According to HSE12s, epsilon-InSe (P-6m2) (+3.6% uniaxial strain along [11-20]) has a theoretical min. direct gap of 0.984 eV. When unstrained InSe (P-6m2) is measured, the band gap is 1.31 eV (4 K, near-band-edge photoluminescence peak).

According to DD-r2SCANH, C$_{5}$H$_{10}$N$_{2}$O$_{5}$ (C2/c) (at 1.5 gigapascals) has a theoretical min. direct gap of 8.829 eV.

At the HSE06+D3(BJ) level, C$_{17}$H$_{13}$F$_{3}$O$_{5}$S (P-1) (at 1 gigapascals) shows a theoretical min. direct gap of 2.547 eV.

At the HSE06 level, InGaWO6 (P-31c) shows a theoretical min. direct gap of 4.304 eV.

According to TPSS, CdAlGaS$_{2}$Te$_{2}$ (C2) has a theoretical min. direct gap of 1.404 eV.

At the r²SCAN level, PbCd$_{4}$Se$_{5}$ (Imm2) (-4.5% [001] uniaxial strain, lateral dimensions fixed) shows a theoretical min. direct gap of 1.885 eV.

At the DD-r2SCANH level, ordered Cd$_{0.75}$Zn$_{0.25}$Te (P-43m) shows a theoretical min. direct gap of 1.877 eV.

According to HSE06, Ag$_{2}$PdO$_{2}$ (Immm) (under biaxial strain of +2% in the (010) plane) has a theoretical min. direct gap of 2.262 eV.

At the PBEsol0 level, C$_{7}$H$_{3}$F$_{2}$N (P2$_{1}$/m) shows a theoretical min. direct gap of 5.238 eV.

At the HSE06 level, Cs$_{2}$SiH$_{6}$ (Fm-3m) (+2% uniaxial strain parallel to [001]) shows a theoretical min. direct gap of 3.715 eV, a ΔE vs. the undeformed cell of 0.379 meV atom⁻¹ and a tension-positive uniaxial stress of 0.427 GPa.

According to HSE06, Ag7Zr6F31 (R-3) (-0.5% uniaxial strain along [11-20]) has a theoretical min. direct gap of 4.920 eV, a ΔE vs. the undeformed cell of 0.079 meV atom⁻¹ and a tension-positive uniaxial stress of -0.408 GPa.

At the HSE06 level, Bi$_{2}$CN$_{2}$O$_{2}$ (P-3m1) ((10-10) biaxial strain, ε$_{∥}$ = +2.4%, ε$_{⊥}$ = 0) shows a theoretical min. direct gap of 3.119 eV, a ΔE vs. the undeformed cell of 12.33 meV atom⁻¹ and a direction-averaged in-plane stress σ$_{ip}$ (positive for tension) of 5.396 GPa.

According to r2SCAN0, BeCd$_{3}$Se$_{2}$Te$_{2}$ (Pmm2) (using the BeZn$_{3}$Se$_{2}$Te$_{2}$ cell parameters) has a theoretical min. direct gap of 3.009 eV.

At the r²SCAN level, Sn2Te3 (P1) (+1% biaxial strain in the (001) plane, other dimensions held) shows a theoretical min. direct gap of 0.798 eV.

According to HSE06+D3, TiClI$_{3}$ (P6$_{3}$mc) has a theoretical min. direct gap of 2.940 eV.

According to HSE06+D3(BJ), HfSeS (P-3m1) has a theoretical min. direct gap of 1.823 eV.

At the GGA-PBEsol level, HfPbSi$_{2}$O$_{8}$ (P3) shows a theoretical min. direct gap of 1.889 eV.

At the GLLB-SC level, MgCdSeTe (P3m1) shows a theoretical min. direct gap of 1.810 eV.

According to r2SCAN50, BaCa$_{3}$Mg$_{4}$Bi$_{4}$H$_{4}$ (I4mm) has a theoretical min. direct gap of 2.342 eV.

At the GW (G0W0@r2SCAN) level, AlGa$_{3}$S$_{4}$Br$_{4}$ (Cm) shows a theoretical min. direct gap of 4.564 eV.

At the evGW0@r2SCAN level, S (P3221) (at 1 GPa) shows a theoretical min. direct gap of 4.049 eV.

According to HSE06, InBiO4 (Cmcm) has a theoretical min. direct gap of 1.663 eV.

According to HSE06, GeSnSTe (R3m) (+3.6% shear strain between [11-20] and [0001]) has a theoretical min. direct gap of 0.549 eV, a ΔE vs. the undeformed cell of 2.558 meV atom⁻¹ and a tangential stress of 1.104 GPa.

According to GGA-PBEsol, Sr$_{2}$AlNbO$_{6}$ (Fm-3m) (under biaxial strain of -3% in the (001) plane) has a theoretical min. direct gap of 2.936 eV.

According to r²SCAN, Cd$_{5}$MgSe$_{4}$Te$_{2}$ (P3m1) (+1.6% uniaxial strain parallel to [11-20]) has a theoretical min. direct gap of 0.634 eV.

At the AM05+U level, Cu6TaVTe8 (P-4m2) shows a theoretical min. direct gap of 1.059 eV.

According to r²SCAN, Au$_{2}$ZnGeSe$_{4}$ (Pmn2$_{1}$) has a theoretical min. direct gap of 0.799 eV.

At the rev-vdW-DF2 level, TlCuSe (P4/nmm) (remark: doubtful: the gap is so narrow that the bands may be crossed or inverted) shows a theoretical min. direct gap of 0.632 eV.

According to B3LYP, ordered Cd$_{0.4}$Hg$_{0.6}$Te (I-4m2) has a theoretical min. direct gap of 0.554 eV.

At the HSE06 level, rutile MgF$_{2}$ (under biaxial strain of +1% in the (110) plane) shows a theoretical min. direct gap of 9.343 eV. Experiment gives unstrained MgF2 (P42/mnm) a band gap of 12.2 eV.

According to M06, Ca$_{2}$SiTe$_{4}$ (P2$_{1}$/m) has a theoretical min. direct gap of 1.768 eV.

At the HSE06 level, MgZn$_{6}$Se$_{5}$Te$_{2}$ (R3m) shows a theoretical min. direct gap of 1.247 eV.